First-principles data

| Formula | Symmetry | Case | Functional | Remark | Result | experimental value |
|---|---|---|---|---|---|---|
| orthorhombic PdSn₄ | Ccce | - | GGA-PBEsol | - | formation energy per atom -0.30 eV per atom | formation enthalpy -135 kJ/mol, or -0.2798 eV/atom |
| tetragonal V₂H | I4₁/amd | -1% biaxial strain in the (100) plane | PET-MAD-S 1.6 (machine-learned potential) | - | V/N 9.4 Å³ per atom | - |
| wurtzite InN | P63mc | -2.25% biaxial strain in the (10-10) plane, other dimensions held | GGA-PBE | without LO-TO splitting | highest Γ-point phonon frequency 572 cm^-1 | InN (F-43m): highest zone-centre phonon 457 cm⁻¹ (film, Raman scattering) |
| orthorhombic ZrVPt₂Si₂ | Pmn2₁ | no spin | LDA | - | N(E) within ~0.4 eV of EF 0.642 states/eV per atom | - |
| monoclinic Ag₂In₂Si | Cm | at 8 GPa | GGA-PBEsol | - | N(E) within ~0.2 eV of EF 0.343 states/eV per atom | - |
| tetragonal Rb₂CsScF₆ | I4/m | -2.4% biaxial strain in the (110) plane | GGA-PBEsol | doubtful | hole effective mass mh* harmonically averaged over directions 3.580 m_0 | - |
| hexagonal NaBaBi | P6̄2m | - | PBE+D3(BJ) | - | calculated Eg^dir 0.378 eV | - |
| CrB-type YGe | - | - | LDA | - | D_calc 6.264 g/cm3; average nearest-neighbour interatomic distance 2.770 Å; lattice parameter a 4.205 Å; lattice parameter b 10.52 Å; unit cell dimension c 3.873 Å; average nearest-neighbor distance at the 15-coordinate Y site 3.360 Å | a = 4.262, b = 10.694, c = 3.941 Å (powder, diffraction, on the paper's own axes) |
| monoclinic KLiMn₃O₆ | C2 | at 4 GPa | PBE+U | - | average electron effective mass 2.02 m_0 | - |
| hexagonal ScTaFe₄ | P6̄m2 | no spin | GGA-PBEsol | - | N(E) within ~0.4 eV of EF 1.448 states/eV per atom; total energy with respect to the ferromagnetically initialised solution 44.87 meV per Fe atom | - |
| K2MnO2 | Ibam | - | r²SCAN | - | net spin moment 0.00 μ_B/atom | - |
| orthorhombic KY₂CuS₄ | Cmcm | - | GGA-PBEsol | - | formation energy per atom -1.73 eV per atom | - |
| monoclinic Ga₂Al₂P₃As | Cm | +0.5% uniaxial strain along [001] | GGA-PBE | - | hole effective mass mh* harmonically averaged over directions 0.292 m_0; E_strained − E_unstrained 0.184 meV per atom; σ (uniaxial, tension positive) 0.607 GPa | - |
| InSe | - | sheet | r²SCAN | - | electron affinity (EA) 4.28 eV | - |
| orthorhombic Fe₂CoPt₂Ir₃ | Pmm2 | -3% biaxial strain in the (010) plane | GGA-PBE | - | N(E) within ~0.2 eV of EF 1.020 states/eV per atom; spin polarisation of the electronic states near the Fermi level 5.40 %; largest single-site spin moment (m_max) 2.908 Bohr magnetons | - |
| rhombohedral Al₂Te₃ | R3 | +1.5% shear strain between [1-100] and [0001] | HSE06@PBE | - | calculated bandgap energy 1.30 eV | unstrained Al2Te3 (phase not stated): band gap 2.5 eV |
| hexagonal CuFeP | P6̄2m | - | vdW-DF | - | net spin moment 0.66 μ_B/atom | - |
| chalcopyrite AgGaS₂ | - | - | HSE06@PBE | - | calculated bandgap energy 2.15 eV | band gap 2.75 eV (chalcopyrite) |
| orthorhombic Ge₂SnSiO₈ | Pmmm | - | HSE | - | calculated bandgap energy 3.46 eV | - |
| trigonal SnSi₄C₃Ge₂ | P3m1 | - | MACE-MPA-0 (machine-learned potential) | - | bulk modulus B0 98 GPa | - |
| rhombohedral ZnSnO₃ | R32 | at 7.5 GPa | GGA-PBEsol | - | lattice parameter a 5.219 Å; unit cell dimension c 13.97 Å; D_calc 7.017 g/cm3; average nearest-neighbour interatomic distance 2.008 Å; minimum first-shell distance around O 1.996 Å; largest O–ligand distance in the first coordination shell 2.229 Å | - |
| monoclinic Zn₂SSe | Cm | -1% biaxial strain in the (100) plane | GGA-PBEsol | - | lattice parameter a 12.96 Å; lattice parameter b 3.846 Å; unit cell dimension c 6.663 Å; D_calc 4.910 g/cm3; average nearest-neighbour interatomic distance 2.339 Å; minimum first-shell distance around Zn 2.304 Å | - |
| orthorhombic MoSO₆ | Pmn2₁ | at 1 GPa | LDA | - | V/N 12.3 Å³ per atom | MoSO6 (C2/c) at ambient pressure: volume 14.08 Å³/atom (153 K, diffraction) |
| NiFe | R-3m | +0.5% uniaxial strain along [0001] | GGA-PBEsol | - | lattice parameter a 2.470 Å; unit cell dimension c 12.27 Å; D_calc 8.803 g/cm3; average nearest-neighbour interatomic distance 2.470 Å; minimum first-shell distance around Fe 2.470 Å; largest Fe–ligand distance in the first coordination shell 2.493 Å | unstrained NiFe (tetrataenite, P4/mmm): density 8.275 g/cm³ (calculated from cell) |